Computed values

Crystal & Space group & Case & Functional & Remark & Result & measured \\
\hline
orthorhombic Pb₂Bi₂S₇ & Imma & - & MACE-MPA-0 (machine-learned potential) & - & arithmetic mean of the Voigt and Reuss shear moduli 13.94 GPa; Hill Young's modulus E_H 38.46 GPa; Poisson's ratio (Voigt–Reuss–Hill average) 0.379; polycrystalline longitudinal elastic wave velocity v_l 3.483 km s⁻¹; transverse acoustic velocity v_T in polycrystalline form 1.536 km s⁻¹; θ_D from elastic constants 172.1 K & - \\
tetragonal BaMg₂Cd₃ & P4/mmm & - & PET-OMat-S (machine-learned potential) & - & arithmetic mean of the Voigt and Reuss shear moduli 14.32 GPa; Hill Young's modulus E_H 36.99 GPa; single-crystal elastic constant C11 33.79 GPa; single-crystal elastic constant C12 25.85 GPa; single-crystal elastic constant C13 21.47 GPa; single-crystal elastic constant C33 69.43 GPa & - \\
tetragonal Ir₂Ni₄In₂C & P4/mmm & - & MACE-MPA-0 (machine-learned potential) & - & arithmetic mean of the Voigt and Reuss shear moduli 57.73 GPa; Hill Young's modulus E_H 156.0 GPa; single-crystal elastic constant C11 259.2 GPa; single-crystal elastic constant C12 115.1 GPa; single-crystal elastic constant C13 151.7 GPa; single-crystal elastic constant C33 213.8 GPa & - \\
monoclinic HfV₅ & P2/m & lattice fixed to that of TiV₅ & MACE-MPA-0 (machine-learned potential) & - & arithmetic mean of the Voigt and Reuss shear moduli 23.06 GPa; Hill Young's modulus E_H 66.01 GPa; Poisson's ratio (Voigt–Reuss–Hill average) 0.431; polycrystalline longitudinal elastic wave velocity v_l 4.691 km s⁻¹; transverse acoustic velocity v_T in polycrystalline form 1.633 km s⁻¹; θ_D from elastic constants 230.1 K & - \\
Co4AgRu5 & P4/mmm & - & r2SCAN & doubtful & arithmetic mean of the Voigt and Reuss shear moduli 78.25 GPa; Hill Young's modulus E_H 198.8 GPa; single-crystal elastic constant C11 227.8 GPa; single-crystal elastic constant C12 41.82 GPa; single-crystal elastic constant C13 162.2 GPa; single-crystal elastic constant C33 275.4 GPa & - \\
hexagonal TiRuAs & P6̄2m & - & PET-OMat-S (machine-learned potential) & - & arithmetic mean of the Voigt and Reuss shear moduli 71.11 GPa; Hill Young's modulus E_H 189.3 GPa; single-crystal elastic constant C11 301.2 GPa; single-crystal elastic constant C12 135.2 GPa; single-crystal elastic constant C13 135.4 GPa; single-crystal elastic constant C33 267.6 GPa & - \\
tetragonal ScMnRh₂ & P4/mmm & - & PET-OMat-S (machine-learned potential) & - & arithmetic mean of the Voigt and Reuss shear moduli 62.53 GPa; Hill Young's modulus E_H 163.7 GPa; single-crystal elastic constant C11 224.2 GPa; single-crystal elastic constant C12 90.20 GPa; single-crystal elastic constant C13 112.3 GPa; single-crystal elastic constant C33 205.4 GPa & - \\
Fe7Ni2 & P-31m & - & MACE-MPA-0 (machine-learned potential) & - & arithmetic mean of the Voigt and Reuss shear moduli 30.01 GPa; Hill Young's modulus E_H 83.65 GPa; single-crystal elastic constant C11 225.9 GPa; single-crystal elastic constant C12 95.05 GPa; single-crystal elastic constant C13 69.06 GPa; single-crystal elastic constant C33 262.4 GPa & - \\
CrCo2Zn3 & Cmmm & - & PET-OMat-S (machine-learned potential) & - & arithmetic mean of the Voigt and Reuss shear moduli 50.13 GPa; Hill Young's modulus E_H 131.3 GPa; Poisson's ratio (Voigt–Reuss–Hill average) 0.309; polycrystalline longitudinal elastic wave velocity v_l 4.800 km s⁻¹; transverse acoustic velocity v_T in polycrystalline form 2.521 km s⁻¹; θ_D from elastic constants 358.4 K & - \\
ZrTi5Ga2O2 & Amm2 & - & MACE-MPA-0 (machine-learned potential) & - & arithmetic mean of the Voigt and Reuss shear moduli 74.67 GPa; Hill Young's modulus E_H 193.8 GPa; Poisson's ratio (Voigt–Reuss–Hill average) 0.298; polycrystalline longitudinal elastic wave velocity v_l 6.643 km s⁻¹; transverse acoustic velocity v_T in polycrystalline form 3.565 km s⁻¹; θ_D from elastic constants 489.6 K & - \\
monoclinic Fe₂Pt₃Pd₇ & C2/m & - & SevenNet-l3i5 (machine-learned potential) & - & arithmetic mean of the Voigt and Reuss shear moduli 68.83 GPa; Hill Young's modulus E_H 183.4 GPa; Poisson's ratio (Voigt–Reuss–Hill average) 0.332; polycrystalline longitudinal elastic wave velocity v_l 4.525 km s⁻¹; transverse acoustic velocity v_T in polycrystalline form 2.268 km s⁻¹; θ_D from elastic constants 307.7 K & - \\
tetragonal Ni₃In & I4/mmm & - & PET-OMat-S (machine-learned potential) & - & arithmetic mean of the Voigt and Reuss shear moduli 52.54 GPa; Hill Young's modulus E_H 141.7 GPa; single-crystal elastic constant C11 204.8 GPa; single-crystal elastic constant C12 119.9 GPa; single-crystal elastic constant C13 141.8 GPa; single-crystal elastic constant C33 187.3 GPa & - \\
Ir2AuCu21 & P2/m & - & PET-OMat-S (machine-learned potential) & - & arithmetic mean of the Voigt and Reuss shear moduli 48.84 GPa; Hill Young's modulus E_H 132.4 GPa; Poisson's ratio (Voigt–Reuss–Hill average) 0.355; polycrystalline longitudinal elastic wave velocity v_l 4.509 km s⁻¹; transverse acoustic velocity v_T in polycrystalline form 2.137 km s⁻¹; θ_D from elastic constants 309.3 K & - \\
monoclinic Co₃Pt₈ & C2/m & - & EAM (force field) & - & arithmetic mean of the Voigt and Reuss shear moduli 73.19 GPa; Hill Young's modulus E_H 201.3 GPa; Poisson's ratio (Voigt–Reuss–Hill average) 0.376; polycrystalline longitudinal elastic wave velocity v_l 4.408 km s⁻¹; transverse acoustic velocity v_T in polycrystalline form 1.968 km s⁻¹; θ_D from elastic constants 275.1 K & - \\
Ga2AlAs3 & Cm & - & MACE-MPA-0 (machine-learned potential) & - & arithmetic mean of the Voigt and Reuss shear moduli 32.59 GPa; Hill Young's modulus E_H 84.95 GPa; ΔE relative to the Cmc21 ordered structure (33% unlike pairs) -0.330 meV/atom; Poisson's ratio (Voigt–Reuss–Hill average) 0.303; H_V (empirical estimate) 4.921 GPa; polycrystalline longitudinal elastic wave velocity v_l 5.022 km s⁻¹ & - \\
cubic ReFe₂Al & F4̄3m & lattice fixed to that of MnFe₂Al & SevenNet-0 (machine-learned potential) & - & arithmetic mean of the Voigt and Reuss shear moduli 31.79 GPa; Hill Young's modulus E_H 91.13 GPa; single-crystal elastic constant C11 232.9 GPa; single-crystal elastic constant C12 226.0 GPa; single-crystal elastic constant C44 90.14 GPa; Poisson's ratio (Voigt–Reuss–Hill average) 0.433 & - \\
monoclinic Pt₂Cu₄Al & C2/m & - & EAM (force field) & doubtful: it relaxed to a cell whose proportions differ from the given one's by over 8% & arithmetic mean of the Voigt and Reuss shear moduli 33.75 GPa; Hill Young's modulus E_H 93.18 GPa; Poisson's ratio (Voigt–Reuss–Hill average) 0.380; polycrystalline longitudinal elastic wave velocity v_l 3.753 km s⁻¹; transverse acoustic velocity v_T in polycrystalline form 1.649 km s⁻¹; θ_D from elastic constants 236.8 K & - \\
Hf2PdSb3 & P-4m2 & - & PET-OMat-S (machine-learned potential) & - & arithmetic mean of the Voigt and Reuss shear moduli 33.51 GPa; Hill Young's modulus E_H 89.93 GPa; single-crystal elastic constant C11 114.8 GPa; single-crystal elastic constant C12 98.09 GPa; single-crystal elastic constant C13 67.18 GPa; single-crystal elastic constant C33 160.2 GPa & - \\
cubic UPt₄Cd & F4̄3m & - & PET-OMat-S (machine-learned potential) & not the ground state & arithmetic mean of the Voigt and Reuss shear moduli 77.79 GPa; Hill Young's modulus E_H 202.1 GPa; single-crystal elastic constant C11 239.5 GPa; single-crystal elastic constant C12 131.4 GPa; single-crystal elastic constant C44 99.32 GPa; Poisson's ratio (Voigt–Reuss–Hill average) 0.299 & - \\
monoclinic PbGeBr₄ & C2/m & - & LDA & - & arithmetic mean of the Voigt and Reuss shear moduli 10.55 GPa; Hill Young's modulus E_H 27.27 GPa; Poisson's ratio (Voigt–Reuss–Hill average) 0.292 & - \\
trigonal AuAgF₆ & P3 & - & SevenNet-l3i5+D3(BJ) (machine-learned potential) & doubtful: it relaxed to a cell whose proportions differ from the given one's by over 8% & arithmetic mean of the Voigt and Reuss shear moduli 10.16 GPa; Hill Young's modulus E_H 26.12 GPa; ω_max(Γ) of the simulation cell 496.9 cm^-1; E − E(R3̄ ordering) 24.66 meV/atom; Poisson's ratio (Voigt–Reuss–Hill average) 0.286; polycrystalline longitudinal elastic wave velocity v_l 2.433 km s⁻¹ & - \\
triclinic Cd₄ZnHgS₆ & P1 & - & Stillinger-Weber (force field) & - & arithmetic mean of the Voigt and Reuss shear moduli 35.66 GPa; Hill Young's modulus E_H 90.30 GPa; Poisson's ratio (Voigt–Reuss–Hill average) 0.266; polycrystalline longitudinal elastic wave velocity v_l 4.623 km s⁻¹; transverse acoustic velocity v_T in polycrystalline form 2.610 km s⁻¹; θ_D from elastic constants 299.7 K & - \\
Ti2V2C3N & R-3m & - & MACE-MPA-0 (machine-learned potential) & - & arithmetic mean of the Voigt and Reuss shear moduli 188.1 GPa; Hill Young's modulus E_H 467.8 GPa; single-crystal elastic constant C11 543.8 GPa; single-crystal elastic constant C12 167.6 GPa; single-crystal elastic constant C13 201.8 GPa; single-crystal elastic constant C33 504.5 GPa & Ti2V2C3N (alloy, Fm-3m): Young's modulus 450 GPa (sound velocity) \\
hexagonal SrAu₃Ga₂ & P6/mmm & - & PET-OMat-S (machine-learned potential) & - & arithmetic mean of the Voigt and Reuss shear moduli 22.26 GPa; Hill Young's modulus E_H 60.49 GPa; single-crystal elastic constant C11 88.08 GPa; single-crystal elastic constant C12 44.84 GPa; single-crystal elastic constant C13 69.28 GPa; single-crystal elastic constant C33 148.0 GPa & - \\